According to mBEEF, Mg6InAl intermetallic [P4/mmm] has a ΔHf of -0.05 eV/atom. In experiments on Rb2ZrCl6 (Fm-3m), the volume is 29.29 Å³/atom (diffraction). According to DFT-PBEsol, Rb2ZrCl6 (rubidium zirconium chloride) [P-3m1] has an atomic volume of 28.2 Å³/atom. According to GFN1-xTB (tight binding), InGa3P3Sb [R3m] (-0.5% biaxial strain in the (0001) plane) has a softest optical mode frequency at q = 0 (negative if unstable) of 32.40 1/cm. At the DFT-r2SCAN level, Zr3NiO [Cmcm] (+2% biaxial strain in the (001) plane) shows a theoretical band gap Eg of 0.00 eV. According to DFT-HSE06, AgAlO2 (silver aluminum oxide) [P6_3/mmc] (strained +3.38% in shear between [11-20] and [0001]) has a theoretical minimum direct energy gap of 4.143 eV. At the DFT-PBEsol level, Mo2Ru intermetallic [Fd-3m] shows an electronic DOS in a window of about ±0.4 eV centered on the Fermi energy of 0.730 states/eV per atom and a highest Gamma-point phonon wavenumber of the calculated cell of 382.6 1/cm. According to DFT-HSE06, MoRh6Si (molybdenum rhodium silicide) [P4/mmm] has a theoretical band gap Eg of 0.00 eV. At the DFT-r2SCAN level, Al3InSi2S2 [C2] shows an ε∞ (isotropic average) of 9.040 and a direction-averaged n(0) of 3.007.